SevenNet-l3i5 (machine-learned potential) gives Ge2SeTe in Cm a V/N of 26.1 Å³/atom.
PBE predicts that a two-dimensional (2D) nanosheet of LaLuTe$_6$ (+0.75% biaxial strain in its plane) (remark: doubtful) has a WF of 5.03 eV.
PBE0@PBE predicts that Al₂GaInO₆ in No. 164 (uniaxial strain ∥ [0001]: +2.25%) has a computed energy band gap of 5.25 eV.
MACE-MPA-0 (machine-learned potential) predicts that NaLiAl2O4 in Pc (-1% biaxial strain in the (100) plane) has a strain energy of 1.119 meV per atom and a mean in-plane stress (negative in compression) of -1.582 GPa.
PBE predicts that Ag$_3$InO$_2$ in R-3m, No. 166 (remark: doubtful) has a density of electronic states g(E) within roughly 0.2 eV on either side of the Fermi level of 0.083 states/eV per atom.
PET-OMAD-S (machine-learned potential) gives SiGe$_5$ in I-4m2, No. 119 (at 4.5 GPa) a minimum optical phonon frequency ω$_{min}$ at the Γ point (imaginary modes negative) of 68.35 1/cm.
In experiments on VO2 (P42/mnm), the volume is 9.77 Å³/atom (diffraction). PBE gives rutile VO2 in P42/mnm (spins alternating (101) planes) a V/N of 9.9 Å³/atom.
PBEsol predicts that Ge$_3$Si$_3$N$_8$ in P-6, No. 174 (-1.5% biaxial strain in the (0001) plane) has a mean in-plane stress (negative in compression) of -7.029 GPa.
PBE gives BaCaHf2O6 in P4/mmm (remark: doubtful) a harmonic mean of the directional hole effective masses of 1.261 mₑ.
r2SCAN gives Ga$_3$AsSb$_2$ in Imm2, No. 44 a Voigt–Reuss–Hill shear modulus of 37.65 GPa, an E$_{VRH}$ of 93.26 GPa, a Poisson's ratio ν$_H$ in the Hill approximation of 0.238, an empirically predicted hardness H$_V$ of 5.686 GPa and a v$_L$ (polycrystal) of 4.479 km/s.
RPBE predicts that a two-dimensional (2D) nanosheet of SnGeS$_2$ (on the lattice of SnGeSe2) has a computed smallest valence-to-conduction band gap at the same k-point of 2.088 eV.
r2SCAN gives Pt$_3$AgB in P6/mmm, No. 191 a density of electronic states g(E) within roughly 0.2 eV on either side of the Fermi level of 0.323 states/eV per atom.
r2SCAN gives IrTi$_2$TaO$_8$ in Pmmm, No. 47 a density of electronic states g(E) within roughly 0.4 eV on either side of the Fermi level of 0.230 states/eV per atom.
LDA gives a two-dimensional (2D) nanosheet of GeSb$_2$S$_4$ (remark: doubtful: it includes the strain energy of another functional's geometry) a formation energy of -0.27 eV/atom.
PBE gives TaNbCN in P3m1 (-1.2% biaxial strain in the (0001) plane) a density of electronic states g(E) within roughly 0.2 eV on either side of the Fermi level of 0.588 states/eV per atom, a strain energy of 2.658 meV per atom and a mean in-plane stress (negative in compression) of -2.716 GPa.
SevenNet-l3i5 (machine-learned potential) predicts that Zn$_5$MgO$_6$ in Cm, No. 8 has a V/N of 12.4 Å³/atom.
GFN1-xTB (tight binding) predicts that GeSi$_9$ in R3m, No. 160 has a computed smallest valence-to-conduction band gap at the same k-point of 1.090 eV.
PBE0@PBE predicts that a two-dimensional (2D) nanosheet of Bi$_4$S$_3$Se$_3$ has an electron affinity of 4.78 eV.
AM05 predicts that AuPt in R-3m, No. 166 has a density of electronic states g(E) within roughly 0.2 eV on either side of the Fermi level of 0.601 states/eV per atom and an average Fermi velocity of 6.345 10⁵ m/s.
PBEsol predicts that NiCo$_2$Ir in R-3m, No. 166 (remark: not the ground state; doubtful: it includes the strain energy of another functional's geometry) has a formation energy of 0.11 eV/atom.
PBE gives Nb$_2$AlLaO$_8$ in C2, No. 5 a V/N of 11.9 Å³/atom.
SevenNet-l3i5 (machine-learned potential) gives B$_6$N$_5$P in Cm, No. 8 a Voigt–Reuss–Hill shear modulus of 196.8 GPa, an E$_{VRH}$ of 486.7 GPa, a Poisson's ratio ν$_H$ in the Hill approximation of 0.237, an empirically predicted hardness H$_V$ of 29.72 GPa, a v$_L$ (polycrystal) of 12.88 km/s and a v$_t$ (polycrystal) of 7.567 km/s.
RPBE gives niobium in Fm-3m, No. 225 a density of electronic states g(E) within roughly 0.2 eV on either side of the Fermi level of 1.545 states/eV per atom, an average Fermi velocity of 4.788 10⁵ m/s and a ΔE vs. BCC of 311.4 meV per atom.
As measured, HfN (Fm-3m) has a bulk modulus of 306 GPa (rock salt). optB88-vdW gives rock-salt HfN in Fm-3m a bulk modulus B of 276 GPa.